Relaxed structures from a DFT study of Mn on Ga's site in GaP (F-43m)

They can include metastable forms and reference structures, such as a clean host or a free molecule. Learned potentials proposed many of the starting structures, and made any amorphous part.

A periodic cell (Ga26MnP27, charge +2, atomic moments summing to 2.3 μB), relaxed in r2SCAN with forces of up to 0.10 eV/Å left:
54
Lattice="-8.178 0 8.178 0 8.178 8.178 -8.178 8.178 0" pbc="T T T"
Ga -5.433 5.442 0.036
Ga -2.726 2.74 0.051
Ga -2.747 0.053 2.748
Ga -5.45 2.741 2.727
Ga -0.05 2.743 2.732
Ga -8.145 5.441 2.75
Ga -2.733 5.462 2.732
Ga -5.451 8.169 2.727
P -4.088 4.093 4.091
P -6.816 6.823 4.093
P -9.537 9.538 4.107
Ga -5.432 0.052 5.429
Ga -8.133 2.742 5.447
Ga -0.038 5.441 5.428
Ga -5.447 5.464 5.445
Ga -2.726 8.175 5.45
Ga -2.727 2.74 5.45
Ga -10.895 5.456 5.46
Ga -8.174 8.18 5.466
Ga -5.454 10.902 5.455
P -6.817 4.108 6.815
P -9.542 6.816 6.816
P -4.091 6.825 6.812
P -12.251 9.539 6.817
P -6.81 9.544 6.814
P -9.534 12.258 6.821
Ga -5.45 2.743 8.124
Ga -2.748 5.444 8.137
Ga -8.176 5.474 8.179
Ga -10.892 8.182 8.181
Ga -5.462 8.181 8.175
Ga -8.177 10.897 8.178
Mn -8.172 16.271 8.185
P -9.537 4.109 9.541
P -12.262 6.821 9.541
P -6.811 6.817 9.545
P -15.052 9.514 9.484
P -9.541 9.544 9.544
P -4.103 9.54 9.54
P -12.272 12.253 9.547
P -6.821 12.26 9.538
P -9.553 14.999 9.556
Ga -5.458 5.457 10.897
Ga -8.181 8.181 10.893
Ga -10.902 10.9 10.902
P -9.542 6.823 12.264
P -12.268 9.548 12.267
P -6.816 9.541 12.252
P -14.985 12.253 12.261
P -9.549 12.252 12.275
P -12.265 14.98 12.268
P -12.257 12.253 14.989
P -14.983 15 14.976
P -9.472 9.504 15.059

A periodic cell (Ga26MnP27, charge +2, atomic moments summing to 3.7 μB), relaxed in r2SCAN with forces of up to 0.18 eV/Å left:
54
Lattice="-8.178 0 8.178 0 8.178 8.178 -8.178 8.178 0" pbc="T T T"
Ga -2.729 2.726 0.004
Mn -8.175 8.178 0.003
Ga -2.749 0.048 2.746
Ga -5.454 2.748 2.723
Ga -0.013 2.724 2.729
Ga -2.723 5.448 2.725
Ga -8.161 5.469 2.742
Ga -5.419 8.176 2.76
P -4.086 4.078 4.092
P -6.808 6.809 4.107
P -9.538 9.536 4.105
Ga -5.433 0.048 5.429
Ga -2.721 2.746 5.456
Ga -5.454 5.449 5.454
Ga -10.901 5.458 5.455
Ga -8.177 8.187 5.463
P -6.821 4.069 6.818
P -9.539 6.799 6.817
P -4.104 6.814 6.806
P -12.25 9.536 6.817
P -6.817 9.537 6.819
P -9.535 12.269 6.819
Ga -5.45 2.722 8.162
Ga -13.616 5.471 8.199
Ga -8.178 5.456 8.178
Ga -2.737 5.474 8.151
Ga -10.893 8.188 8.179
Ga -5.462 8.188 8.178
Ga -8.176 10.921 8.18
P -9.536 4.069 9.536
P -12.248 6.81 9.549
P -6.817 6.8 9.54
P -9.537 9.537 9.539
P -4.104 9.538 9.538
P -12.265 12.258 9.546
P -6.816 12.27 9.541
P -9.54 15.017 9.549
P -14.977 9.468 9.558
Ga -5.456 5.459 10.899
Ga -8.178 8.188 10.895
Ga -10.9 10.914 10.901
P -9.548 6.812 12.252
P -12.266 9.549 12.268
P -6.818 9.539 12.252
P -14.986 12.259 12.269
P -9.547 12.259 12.264
P -12.267 14.977 12.267
Ga -8.2 5.472 13.617
Ga -10.928 8.187 13.604
Ga -13.633 10.914 13.634
Ga -8.177 10.904 13.625
P -9.549 9.479 14.983
P -12.27 12.259 14.988
P -14.985 15.017 14.995

A periodic cell (Ga26MnP27, atomic moments summing to 3.7 μB), relaxed in r2SCAN with forces of up to 0.10 eV/Å left:
54
Lattice="-8.178 0 8.178 0 8.178 8.178 -8.178 8.178 0" pbc="T T T"
Ga -5.444 5.442 0.005
Ga -2.712 0.025 2.712
Ga -5.449 2.726 2.729
Ga -8.173 5.441 2.736
P -4.089 4.086 4.089
P -6.813 6.816 4.086
P -9.532 9.543 4.087
Ga -2.731 2.725 5.447
Ga -0.006 5.442 5.441
Ga -5.45 5.461 5.449
Ga -8.175 8.179 5.45
Ga -5.467 0.024 5.464
Ga -8.189 2.739 5.459
Ga -10.901 5.458 5.456
P -6.814 4.097 6.814
P -9.54 6.821 6.817
P -4.085 6.815 6.812
P -12.27 9.543 6.823
P -6.814 9.54 6.815
P -9.545 12.254 6.81
Ga -10.895 2.737 8.168
Ga -5.457 2.743 8.185
Ga -2.734 5.444 8.17
Ga -8.178 5.46 8.178
Ga -10.908 8.179 8.181
Ga -5.449 8.178 8.174
Ga -8.179 10.904 8.177
Mn -8.165 16.329 8.188
P -9.542 4.097 9.542
P -12.271 6.816 9.543
P -6.815 6.821 9.541
P -14.995 9.549 9.542
P -9.542 9.54 9.542
P -4.086 9.543 9.533
P -12.269 12.267 9.55
P -6.811 12.254 9.544
P -9.534 14.951 9.537
Ga -8.17 2.744 10.9
Ga -10.908 5.461 10.905
Ga -5.455 5.46 10.901
Ga -13.635 8.204 10.901
Ga -8.182 8.179 10.906
Ga -10.906 10.905 10.907
P -9.544 6.815 12.27
P -12.264 9.543 12.27
P -6.824 9.544 12.269
P -14.984 12.267 12.264
P -9.548 12.266 12.272
P -12.266 14.993 12.268
Ga -10.895 8.204 13.638
Ga -13.627 10.905 13.628
P -9.527 9.537 15.004
P -12.261 12.264 14.986
P -15 14.95 14.996

A periodic cell (Ga26MnP27, charge -2, atomic moments summing to 3.7 μB), relaxed in r2SCAN with forces of up to 0.15 eV/Å left:
54
Lattice="-8.178 0 8.178 0 8.178 8.178 -8.178 8.178 0" pbc="T T T"
P -4.089 4.093 4.09
P -6.819 6.813 4.076
P -9.551 9.536 4.077
Ga -8.179 8.182 5.438
Ga -5.454 5.467 5.455
Ga -10.907 10.897 5.451
P -6.811 4.089 6.813
P -9.541 6.817 6.814
P -4.074 6.811 6.823
P -12.28 9.536 6.805
P -6.811 9.539 6.814
P -9.543 12.264 6.813
Mn -8.171 0.031 8.182
Ga -8.178 5.449 8.178
Ga -10.918 8.182 8.175
Ga -5.438 8.181 8.181
Ga -13.635 10.895 8.2
Ga -8.178 10.912 8.178
Ga -10.872 13.637 8.218
P -9.544 4.089 9.544
P -12.283 6.813 9.533
P -6.813 6.817 9.544
P -9.542 9.539 9.544
P -14.999 9.56 9.542
P -12.272 12.272 9.543
P -6.811 12.265 9.544
P -9.486 15.004 9.487
P -4.075 9.535 9.553
Ga -10.905 5.467 10.899
Ga -13.646 8.218 10.887
Ga -8.176 8.181 10.918
Ga -16.339 10.898 10.902
Ga -10.91 10.915 10.912
Ga -5.45 10.896 10.904
Ga -13.624 13.628 10.913
Ga -8.213 13.64 10.872
Ga -10.871 16.283 10.872
P -9.537 6.811 12.28
P -12.264 9.54 12.269
P -6.803 9.535 12.28
P -14.995 12.275 12.267
P -9.537 12.273 12.27
P -12.266 15 12.267
Ga -10.885 8.215 13.65
Ga -13.622 10.915 13.623
Ga -8.197 10.895 13.634
Ga -10.909 13.628 13.621
Ga -16.324 13.641 13.661
Ga -13.661 16.284 13.661
P -9.529 9.553 14.998
P -12.258 12.271 14.992
P -15.046 15.002 15.045
Ga -10.897 10.891 16.333
Ga -13.661 13.636 16.314

A periodic cell (Ga26MnP27, charge -4, atomic moments summing to 2.4 μB), relaxed in r2SCAN with forces of up to 0.12 eV/Å left:
54
Lattice="-8.178 0 8.178 0 8.178 8.178 -8.178 8.178 0" pbc="T T T"
P -4.087 4.091 4.09
P -6.813 6.799 4.06
P -9.547 9.542 4.074
Ga -8.173 8.171 5.42
Ga -5.458 5.464 5.467
Ga -10.895 10.9 5.467
P -6.807 4.061 6.814
P -9.543 6.811 6.814
P -4.059 6.801 6.828
P -12.289 9.537 6.811
P -6.817 9.537 6.811
P -9.538 12.289 6.815
Mn -8.203 0.118 8.155
Ga -8.177 5.428 8.178
Ga -10.932 8.174 8.185
Ga -5.428 8.178 8.173
Ga -8.174 10.932 8.182
Ga -13.655 10.861 8.256
Ga -10.827 13.679 8.267
P -9.405 15.112 9.423
P -9.541 4.062 9.549
P -12.298 6.801 9.538
P -6.809 6.811 9.544
P -15.039 9.459 9.497
P -9.541 9.539 9.544
P -4.064 9.534 9.55
P -12.265 12.27 9.537
P -6.811 12.297 9.547
Ga -8.26 13.682 10.842
Ga -10.892 5.465 10.894
Ga -13.665 8.224 10.873
Ga -8.182 8.175 10.929
Ga -16.282 10.857 10.88
Ga -10.922 10.916 10.925
Ga -5.459 10.898 10.892
Ga -13.615 13.601 10.919
Ga -10.844 16.263 10.857
P -9.529 6.797 12.295
P -12.261 9.528 12.27
P -6.804 9.536 12.285
P -14.993 12.266 12.266
P -9.545 12.269 12.266
P -12.269 15.001 12.266
Ga -13.61 10.914 13.611
Ga -8.235 10.872 13.643
Ga -10.92 13.603 13.614
Ga -10.869 8.207 13.659
Ga -16.265 13.679 13.701
Ga -13.684 16.262 13.688
P -9.527 9.505 15.004
P -12.269 12.27 14.99
P -15.12 15.113 15.127
Ga -10.888 10.877 16.295
Ga -13.698 13.682 16.272

A periodic cell (Ga26MnP27, charge -3, atomic moments summing to 3 μB), relaxed in r2SCAN:
54
Lattice="-8.178 0 8.178 0 8.178 8.178 -8.178 8.178 0" pbc="T T T"
P -4.09 4.089 4.087
P -6.82 6.805 4.067
P -9.548 9.544 4.071
Ga -8.179 8.178 5.428
Ga -5.453 5.469 5.461
Ga -10.903 10.894 5.458
P -6.801 4.079 6.813
P -9.541 6.813 6.814
P -4.06 6.807 6.829
P -12.29 9.541 6.811
P -6.812 9.54 6.812
P -9.545 12.268 6.815
Mn -8.187 0.044 8.17
Ga -8.178 5.432 8.178
Ga -10.927 8.179 8.177
Ga -5.43 8.18 8.18
Ga -13.648 10.879 8.236
Ga -8.177 10.918 8.179
Ga -10.841 13.655 8.246
P -12.292 6.807 9.533
P -6.813 6.812 9.543
P -15.028 9.51 9.51
P -9.543 9.54 9.545
P -4.061 9.54 9.545
P -12.263 12.279 9.535
P -6.81 12.271 9.543
P -9.452 15.055 9.471
P -9.545 4.077 9.551
Ga -10.897 5.469 10.898
Ga -13.664 8.22 10.872
Ga -8.176 8.181 10.927
Ga -16.305 10.878 10.886
Ga -10.92 10.917 10.92
Ga -5.454 10.889 10.895
Ga -13.615 13.622 10.916
Ga -8.238 13.648 10.854
Ga -10.857 16.282 10.865
P -9.53 6.806 12.293
P -12.27 9.522 12.264
P -6.807 9.545 12.289
P -14.996 12.277 12.265
P -9.536 12.273 12.27
P -12.265 15.012 12.268
Ga -13.615 10.917 13.614
Ga -10.917 13.619 13.618
Ga -10.877 8.218 13.657
Ga -8.22 10.887 13.653
Ga -16.295 13.647 13.687
Ga -13.671 16.283 13.672
P -9.52 9.525 15.01
P -12.271 12.278 14.999
P -15.075 15.056 15.068
Ga -10.884 10.887 16.305
Ga -13.689 13.656 16.291

A periodic cell (Ga26MnP27, charge -1, atomic moments summing to 4.3 μB), relaxed in r2SCAN:
54
Lattice="-8.178 0 8.178 0 8.178 8.178 -8.178 8.178 0" pbc="T T T"
Ga -5.455 2.732 2.723
P -4.089 4.095 4.089
P -6.817 6.819 4.085
P -9.544 9.546 4.085
Ga -8.181 8.183 5.446
Ga -2.724 2.733 5.453
Ga -5.454 5.463 5.452
P -6.813 4.09 6.812
P -9.54 6.815 6.815
P -4.085 6.818 6.816
P -12.269 9.546 6.812
P -6.815 9.542 6.816
P -9.54 12.274 6.815
Ga -8.178 5.45 8.178
Ga -10.909 8.183 8.175
Ga -5.447 8.182 8.18
Ga -13.637 10.903 8.193
Ga -8.178 10.913 8.178
Ga -10.907 13.634 8.196
Mn -8.167 16.311 8.189
P -9.543 4.09 9.543
P -12.27 6.819 9.54
P -6.814 6.815 9.543
P -9.54 9.542 9.541
P -4.086 9.546 9.544
P -14.987 9.558 9.546
P -12.271 12.261 9.541
P -6.815 12.275 9.541
P -9.573 14.97 9.57
Ga -10.903 5.463 10.902
Ga -13.638 8.209 10.896
Ga -8.176 8.183 10.91
Ga -16.339 10.902 10.895
Ga -10.908 10.907 10.909
Ga -13.629 13.626 10.905
Ga -8.199 13.635 10.905
Ga -10.906 16.345 10.905
P -9.539 6.818 12.271
P -12.264 9.539 12.27
P -6.812 9.546 12.272
P -14.993 12.261 12.263
P -9.54 12.261 12.273
P -12.266 14.989 12.268
Ga -10.892 8.208 13.642
Ga -13.625 10.907 13.626
Ga -8.199 10.899 13.641
Ga -16.337 13.634 13.628
Ga -10.905 13.626 13.629
Ga -13.628 16.345 13.627
P -9.535 9.545 15
P -12.261 12.261 14.994
P -14.962 14.97 14.962
Ga -10.893 10.899 16.337
Ga -13.628 13.634 16.336

A periodic cell (Ga26MnP27, charge +1, atomic moments summing to 3 μB), relaxed in r2SCAN with forces of up to 0.18 eV/Å left:
54
Lattice="-8.178 0 8.178 0 8.178 8.178 -8.178 8.178 0" pbc="T T T"
Mn -8.175 8.179 0.003
Ga -2.748 0.053 2.744
Ga -5.455 2.743 2.725
Ga -0.016 2.722 2.731
Ga -2.723 5.441 2.726
Ga -8.159 5.463 2.743
Ga -5.416 8.165 2.761
P -4.087 4.083 4.091
P -6.807 6.814 4.107
P -9.536 9.538 4.108
Ga -5.434 0.053 5.43
Ga -2.753 8.177 5.425
Ga -2.721 2.744 5.454
Ga -5.454 5.441 5.453
Ga -10.899 5.457 5.458
Ga -8.173 8.177 5.465
Ga -5.455 10.905 5.457
P -6.822 4.075 6.82
P -9.537 6.81 6.819
P -4.106 6.817 6.806
P -12.247 9.539 6.818
P -6.817 9.546 6.819
P -9.536 12.274 6.82
Ga -5.449 2.719 8.157
Ga -13.615 5.465 8.2
Ga -8.178 5.451 8.178
Ga -2.738 5.47 8.15
Ga -10.892 8.177 8.183
Ga -5.463 8.178 8.175
Ga -8.176 10.911 8.18
Ga -2.731 10.9 8.184
P -9.535 4.075 9.535
P -12.247 6.813 9.55
P -6.818 6.811 9.537
P -9.538 9.546 9.539
P -4.106 9.543 9.536
P -12.268 12.263 9.548
P -6.816 12.274 9.54
P -9.535 15.022 9.546
P -14.981 9.464 9.555
Ga -5.458 5.459 10.896
Ga -8.181 8.178 10.892
Ga -10.899 10.906 10.9
P -9.549 6.818 12.252
P -6.821 9.542 12.251
P -12.266 9.558 12.267
P -14.982 12.264 12.267
P -9.55 12.266 12.267
P -12.267 14.98 12.267
Ga -8.202 5.468 13.615
Ga -8.174 10.9 13.625
P -9.546 9.476 14.987
P -12.267 12.266 14.985
P -14.989 15.022 14.998

A periodic cell (Ga63MnP64, atomic moments summing to 3.7 μB), relaxed in r2SCAN:
128
Lattice="-10.904 0 10.904 0 10.904 10.904 -10.904 10.904 0" pbc="T T T"
Ga -8.178 8.176 0.001
Ga -2.702 0.017 2.703
Ga -5.449 2.726 2.724
Ga -8.176 5.449 2.728
Ga -10.902 8.174 2.729
P -4.089 4.089 4.089
P -6.816 6.817 4.088
P -9.537 9.543 4.086
P -12.255 12.272 4.084
Ga -2.725 2.726 5.448
Ga -10.9 10.904 5.45
Ga -5.452 0.006 5.451
Ga -8.179 2.727 5.454
Ga -10.905 5.454 5.451
Ga -5.452 5.458 5.451
Ga -13.628 8.18 5.451
Ga -8.18 8.182 5.452
P -6.815 4.089 6.814
P -9.543 6.815 6.814
P -4.088 6.817 6.815
P -12.267 9.543 6.813
P -6.812 9.542 6.812
P -14.994 12.265 6.814
P -9.539 12.269 6.815
P -12.267 14.991 6.811
Ga -8.201 0.016 8.199
Ga -5.456 2.726 8.178
Ga -2.728 5.449 8.175
Ga -13.629 5.454 8.179
Ga -8.178 5.456 8.178
Ga -16.356 8.18 8.18
Ga -10.904 8.181 8.177
Ga -5.452 8.182 8.179
Ga -0.001 8.174 8.173
Ga -13.63 10.904 8.177
Ga -8.177 10.905 8.176
Ga -10.903 13.632 8.177
P -9.542 4.092 9.541
P -12.267 6.819 9.54
P -6.814 6.815 9.543
P -14.995 9.543 9.54
P -9.541 9.543 9.541
P -4.084 9.543 9.536
P -12.269 12.268 9.539
P -6.815 12.269 9.539
P -14.997 14.991 9.54
P -9.539 14.995 9.539
P -12.271 17.712 9.536
P -17.724 12.271 9.552
Mn -10.901 0.014 10.904
Ga -13.623 2.737 10.886
Ga -8.184 2.737 10.921
Ga -16.356 5.454 10.903
Ga -10.904 5.457 10.903
Ga -5.452 5.454 10.904
Ga -13.631 8.181 10.903
Ga -8.177 8.182 10.904
Ga -2.726 8.177 10.902
Ga -16.358 10.904 10.908
Ga -10.904 10.907 10.903
Ga -5.449 10.904 10.899
Ga -13.631 13.632 10.904
Ga -8.177 13.632 10.902
Ga -10.904 16.358 10.903
P -12.266 4.092 12.266
P -14.993 6.815 12.265
P -9.541 6.819 12.266
P -17.723 9.544 12.27
P -12.267 9.542 12.266
P -6.813 9.543 12.266
P -20.433 12.279 12.283
P -14.993 12.269 12.268
P -9.54 12.268 12.268
P -4.084 12.272 12.255
P -17.714 15.001 12.269
P -12.269 14.995 12.268
P -6.812 14.991 12.266
P -14.997 17.717 12.266
P -9.537 17.711 12.271
P -12.255 20.41 12.259
Ga -10.885 2.74 13.626
Ga -13.629 5.456 13.629
Ga -8.179 5.456 13.629
Ga -16.356 8.182 13.627
Ga -10.904 8.181 13.63
Ga -5.452 8.181 13.627
Ga -19.083 10.926 13.63
Ga -13.632 10.904 13.631
Ga -8.178 10.903 13.629
Ga -16.358 13.632 13.632
Ga -10.905 13.632 13.63
Ga -13.632 16.36 13.632
P -12.265 6.815 14.993
P -14.996 9.542 14.994
P -9.541 9.543 14.994
P -17.713 12.268 14.999
P -12.269 12.268 14.993
P -6.814 12.264 14.992
P -20.442 15.002 14.999
P -14.994 14.995 14.994
P -9.541 14.991 14.995
P -17.718 17.723 14.992
P -12.266 17.716 14.998
P -14.982 20.447 14.982
Ga -10.903 5.454 16.355
Ga -13.628 8.182 16.354
Ga -8.181 8.18 16.355
Ga -16.356 10.912 16.355
Ga -10.908 10.903 16.357
Ga -19.079 13.632 16.353
Ga -13.632 13.632 16.359
Ga -16.356 16.361 16.356
P -12.271 9.542 17.721
P -14.998 12.267 17.713
P -9.552 12.272 17.722
P -17.717 14.995 17.718
P -12.268 15.002 17.712
P -20.445 17.715 17.713
P -14.992 17.722 17.719
P -17.729 20.446 17.728
Ga -13.627 10.926 19.083
Ga -16.352 13.632 19.08
Ga -10.922 13.643 19.085
Ga -19.08 16.36 19.079
P -12.277 12.279 20.43
P -14.997 15.001 20.443
P -17.715 17.717 20.445
P -20.456 20.408 20.451

A periodic cell (Ga63MnP64, charge -1, atomic moments summing to 4.3 μB), relaxed in r2SCAN:
128
Lattice="-10.904 0 10.904 0 10.904 10.904 -10.904 10.904 0" pbc="T T T"
Mn -10.901 10.896 0.003
P -4.089 4.089 4.088
P -6.816 6.816 4.088
P -9.542 9.541 4.081
P -12.269 12.267 4.082
Ga -8.184 8.184 5.447
Ga -10.905 10.904 5.441
Ga -13.626 13.626 5.448
Ga -5.452 5.453 5.452
P -6.816 4.089 6.816
P -9.542 6.812 6.812
P -4.089 6.816 6.815
P -12.266 9.542 6.814
P -6.812 9.54 6.812
P -14.997 12.265 6.812
P -9.543 12.265 6.813
P -12.267 14.996 6.812
Ga -8.183 5.45 8.183
Ga -10.905 8.176 8.175
Ga -5.448 8.184 8.184
Ga -13.633 10.903 8.175
Ga -8.176 10.905 8.175
Ga -16.36 13.626 8.182
Ga -10.904 13.633 8.175
Ga -13.626 16.36 8.182
P -9.54 4.082 9.54
P -12.265 6.813 9.543
P -6.812 6.812 9.542
P -14.994 9.542 9.542
P -9.541 9.54 9.54
P -4.081 9.54 9.542
P -17.726 12.267 9.54
P -12.268 12.267 9.54
P -6.814 12.265 9.542
P -14.997 14.996 9.541
P -9.542 14.993 9.542
P -12.267 17.725 9.541
Ga -10.904 5.441 10.904
Ga -13.633 8.176 10.903
Ga -8.177 8.176 10.905
Ga -16.367 10.904 10.903
Ga -10.904 10.904 10.904
Ga -5.441 10.904 10.904
Ga -19.088 13.625 10.925
Ga -13.633 13.633 10.904
Ga -8.176 13.633 10.903
Ga -16.356 16.356 10.914
Ga -10.904 16.366 10.904
Ga -13.626 19.086 10.926
P -12.268 4.082 12.268
P -14.996 6.812 12.267
P -9.543 6.812 12.265
P -17.727 9.541 12.266
P -12.268 9.54 12.268
P -6.814 9.542 12.266
P -20.427 12.288 12.285
P -14.995 12.265 12.266
P -9.541 12.267 12.268
P -4.082 12.267 12.268
P -17.714 14.997 12.265
P -12.266 14.993 12.266
P -6.812 14.995 12.267
P -15 17.712 12.267
P -9.542 17.726 12.267
P -12.289 20.424 12.289
Ga -13.625 5.45 13.625
Ga -16.361 8.184 13.624
Ga -10.903 8.176 13.632
Ga -19.089 10.927 13.623
Ga -13.633 10.905 13.632
Ga -8.176 10.903 13.632
Ga -21.787 13.624 13.624
Ga -16.361 13.63 13.632
Ga -10.905 13.633 13.633
Ga -5.449 13.625 13.625
Ga -19.082 16.352 13.63
Ga -13.632 16.358 13.632
Ga -8.184 16.361 13.625
Ga -16.355 19.08 13.631
Ga -10.927 19.086 13.625
Ga -13.626 21.787 13.626
P -12.266 6.812 14.996
P -14.996 9.54 14.996
P -9.543 9.542 14.994
P -17.714 12.263 14.998
P -12.266 12.265 14.995
P -6.812 12.265 14.996
P -20.447 14.997 14.997
P -14.992 14.989 14.993
P -9.541 14.996 14.996
P -17.72 17.717 14.992
P -12.266 17.711 15
P -14.999 20.444 14.999
Ga -13.624 8.184 16.36
Ga -16.356 10.913 16.356
Ga -10.904 10.904 16.367
Ga -19.08 13.63 16.351
Ga -13.631 13.63 16.362
Ga -8.183 13.625 16.359
Ga -21.798 16.355 16.356
Ga -16.356 16.354 16.356
Ga -10.914 16.355 16.356
Ga -19.081 19.08 16.358
Ga -13.631 19.079 16.354
Ga -16.356 21.797 16.356
P -12.267 9.541 17.727
P -14.997 12.262 17.715
P -9.54 12.267 17.727
P -17.719 14.989 17.72
P -12.264 14.996 17.715
P -20.446 17.712 17.713
P -14.991 17.716 17.721
P -17.713 20.444 17.714
Ga -13.622 10.927 19.09
Ga -16.351 13.63 19.081
Ga -10.926 13.623 19.089
Ga -19.08 16.358 19.08
Ga -13.63 16.35 19.082
Ga -21.786 19.086 19.086
Ga -16.358 19.079 19.081
Ga -19.086 21.787 19.086
P -12.283 12.285 20.43
P -14.997 14.996 20.448
P -17.712 17.711 20.446
P -20.423 20.424 20.423
Ga -13.623 13.624 21.786
Ga -16.356 16.355 21.798
Ga -19.086 19.086 21.786

A periodic cell (Ga26MnP27, charge +2, net moment 2 μB), relaxed in HSE06:
54
Lattice="-8.178 0 8.178 0 8.178 8.178 -8.178 8.178 0" pbc="T T T"
Ga -2.726 2.732 0.049
Ga -5.437 5.444 0.036
Ga -5.444 2.749 2.723
Ga -0.058 2.741 2.741
Ga -2.734 5.46 2.727
Ga -5.445 8.164 2.738
Ga -2.752 0.048 2.756
Ga -8.144 5.438 2.759
P -4.089 4.101 4.091
P -6.817 6.824 4.104
P -9.545 9.54 4.114
Ga -5.426 0.048 5.42
Ga -8.119 2.737 5.436
Ga -0.038 5.439 5.42
Ga -5.445 5.462 5.449
Ga -2.731 8.168 5.438
Ga -2.733 2.748 5.452
Ga -10.891 5.451 5.464
Ga -8.178 8.183 5.47
Ga -5.454 10.899 5.456
P -6.817 4.105 6.819
P -9.546 6.816 6.817
P -4.091 6.828 6.814
P -12.251 9.539 6.814
P -6.812 9.547 6.814
P -9.534 12.264 6.818
Ga -5.448 2.736 8.128
Ga -2.744 5.446 8.14
Ga -8.177 5.473 8.177
Ga -10.893 8.184 8.18
Ga -5.463 8.184 8.175
Ga -8.177 10.9 8.177
Mn -8.17 16.282 8.189
P -9.536 4.107 9.537
P -12.262 6.825 9.54
P -6.812 6.818 9.541
P -9.542 9.548 9.541
P -4.103 9.539 9.542
P -15.004 9.554 9.547
P -12.27 12.253 9.549
P -6.824 12.264 9.54
P -9.577 14.969 9.598
Ga -5.464 5.455 10.892
Ga -8.18 8.184 10.887
Ga -10.9 10.896 10.903
P -6.808 9.54 12.241
P -9.54 6.823 12.253
P -12.269 9.544 12.269
P -9.547 12.246 12.281
P -14.984 12.25 12.258
P -12.265 14.966 12.268
P -14.958 14.973 14.937
P -9.519 9.542 14.995
P -12.259 12.253 14.991

A periodic cell (Ga26MnP27, charge +1, net moment 3 μB), relaxed in HSE06 with forces of up to 0.15 eV/Å left:
54
Lattice="-8.178 0 8.178 0 8.178 8.178 -8.178 8.178 0" pbc="T T T"
Mn -8.174 8.17 0.004
Ga -2.749 0.059 2.747
Ga -5.457 2.745 2.72
Ga -0.012 2.72 2.728
Ga -2.719 5.437 2.721
Ga -8.158 5.463 2.748
Ga -5.417 8.17 2.762
P -4.089 4.087 4.089
P -6.802 6.813 4.107
P -9.535 9.544 4.11
Ga -5.432 0.059 5.427
Ga -2.722 2.747 5.457
Ga -5.456 5.437 5.46
Ga -10.895 5.456 5.461
Ga -8.172 8.175 5.463
Ga -5.458 10.906 5.46
P -6.827 4.067 6.817
P -9.534 6.81 6.821
P -4.104 6.821 6.804
P -12.247 9.542 6.821
P -6.818 9.544 6.819
P -9.533 12.278 6.82
Ga -2.739 5.47 8.147
Ga -5.45 2.72 8.16
Ga -8.178 5.444 8.178
Ga -13.611 5.462 8.202
Ga -10.892 8.174 8.184
Ga -5.463 8.178 8.175
Ga -8.175 10.912 8.18
Ga -2.727 10.896 8.175
P -9.536 4.067 9.532
P -6.822 6.812 9.535
P -9.536 9.545 9.537
P -4.104 9.547 9.533
P -12.265 12.265 9.545
P -6.819 12.281 9.54
P -12.25 6.814 9.554
P -14.959 9.489 9.575
P -9.565 14.992 9.578
Ga -5.463 5.457 10.894
Ga -8.181 8.178 10.894
Ga -10.895 10.906 10.898
P -9.552 6.819 12.252
P -6.823 9.55 12.252
P -12.266 9.562 12.268
P -14.99 12.265 12.269
P -9.546 12.268 12.265
P -12.267 14.981 12.266
Ga -8.203 5.47 13.614
Ga -10.929 8.182 13.603
Ga -8.187 10.896 13.627
P -9.563 9.493 14.969
P -12.267 12.267 14.989
P -14.955 14.993 14.97

A periodic cell (Ga26MnP27, net moment 4 μB), relaxed in HSE06:
54
Lattice="-8.178 0 8.178 0 8.178 8.178 -8.178 8.178 0" pbc="T T T"
Ga -5.439 5.441 0.01
Ga -2.71 0.03 2.711
Ga -5.449 2.723 2.729
Ga -8.169 5.44 2.743
P -4.09 4.091 4.088
P -6.806 6.821 4.082
P -9.528 9.548 4.085
Ga -2.732 2.723 5.447
Ga -0.012 5.441 5.436
Ga -8.174 8.177 5.448
Ga -5.468 0.03 5.466
Ga -8.197 2.736 5.464
Ga -10.902 5.457 5.454
Ga -5.453 5.463 5.452
P -6.813 4.091 6.813
P -9.54 6.819 6.816
P -4.082 6.822 6.806
P -12.273 9.547 6.829
P -6.809 9.541 6.809
P -9.543 12.252 6.812
Ga -10.89 2.735 8.16
Ga -5.462 2.741 8.195
Ga -2.738 5.443 8.164
Ga -8.178 5.453 8.178
Ga -10.909 8.177 8.183
Ga -5.448 8.177 8.173
Ga -8.178 10.896 8.178
Mn -8.169 16.325 8.185
P -9.542 4.091 9.543
P -12.275 6.822 9.55
P -6.815 6.818 9.54
P -9.547 9.541 9.546
P -4.083 9.546 9.528
P -12.267 12.269 9.544
P -6.813 12.255 9.544
P -14.986 9.555 9.551
P -9.554 14.926 9.556
Ga -8.16 2.742 10.896
Ga -10.905 5.463 10.902
Ga -5.453 5.459 10.902
Ga -13.635 8.214 10.9
Ga -8.183 8.177 10.907
Ga -10.91 10.907 10.912
P -9.549 6.821 12.272
P -12.264 9.538 12.27
P -6.828 9.548 12.271
P -14.988 12.269 12.267
P -9.543 12.267 12.271
P -12.266 15.002 12.268
Ga -10.894 8.213 13.638
Ga -13.622 10.907 13.624
P -9.54 9.547 14.991
P -12.262 12.267 14.992
P -14.981 14.925 14.976
